First-principles data

compound & space group & case & theory & remark & computed electronic band gap [eV] & lab value \\
\hline
Ta2CN & P-6m2 & (11-20) surface, 4.5 Å film & optB88-vdW & - & 0.00 & - \\
SrNi2Mg3 & P6/mmm & - & HSE06 & - & 0.00 & - \\
VCl3 & C2/m & sheet, 2 layers & HSE06+D3(BJ) & doubtful & 2.60 & VCl3 (R-3): band gap 2.08 eV (film, 1 layer, 4.3 K, scanning tunnelling spectroscopy) \\
Ir$_{3}$Ni & P-6m2, no. 187 & (11-20)-oriented surface, thickness t = 4.0 Å & PBEsol & - & 0.00 & - \\
MgSi$_{2}$O$_{5}$ & Cmcm, no. 63 & (001)-oriented surface, thickness t = 19.2 Å & HSE12s & - & 5.64 & - \\
ScAgHfSe4 & Imma & - & HSE06 & - & 1.15 & - \\
MgYPd$_{2}$ & P4/mmm, no. 123 & (110)-oriented surface, thickness t = 9.5 Å & TASK & - & 0.00 & - \\
Na2Li2NpO5 & Cm & - & HSE06 & - & 4.11 & - \\